First-principles data

[DFT (PBEsol)] cobalt monoaluminide (R-3m, No. 166), +1.5% strain applied along the [11-20] axis: net magnetic moment = 0.31 μB per atom
[DFT (PBEsol)] MoSSe, two-dimensional (2D) nanosheet (remark: doubtful): electron affinity = 3.79 eV
[PET-MAD-S 1.6 (machine-learned potential)] C2SiW (P3m1, No. 156), -2.4% biaxial strain parallel to (10-10): volume = 11.1 Å³ per atom
[DFT (PBE)] wurtzite zinc(II) oxide (P63mc, No. 186): bulk modulus = 128 GPa [experiment: bulk modulus 142.6 GPa (wurtzite, x-ray diffraction under pressure)]
[SCAN] TiMo2Ni9 intermetallic (R3m, No. 160), +1% strain applied along the [0001] axis: density of states within about 0.4 eV of the Fermi level = 0.770 states/eV per atom
[DFT (PBE)] Pb2S2SnTe (I4mm, No. 107): formation energy = -0.42 eV per atom
[PBE+D3(BJ)] YVSe4 (yttrium vanadium selenide) (P-6m2, No. 187): spin polarisation near the Fermi level = 4.98 %, largest spin moment on one atom = 0.994 μB
[PBE+D3(BJ)] ReS3SeTi (P3m1, No. 156), -2% biaxial strain parallel to (0001): largest spin moment on one atom = 0.254 μB, energy relative to the unstrained cell = 8.782 meV/atom, mean in-plane stress, positive in tension = -3.497 GPa
[PBE+D3(BJ)] ordered In0.5Ga0.5Se, two-dimensional (2D) nanosheet (remark: without LO-TO splitting): highest zone-center phonon frequency = 265 cm⁻¹
[SevenNet-l3i5 (machine-learned potential)] AsBiNa2S6Sn (P3, No. 143): formation energy = -0.55 eV per atom
[mBJ] GeIn2O7Si (Cm, No. 8), keeping the Y2SiGeO7 lattice: calculated smallest direct gap = 3.881 eV
[DFT (PBE)] GeSb2SeTe3, two-dimensional (2D) nanosheet: calculated band gap = 0.27 eV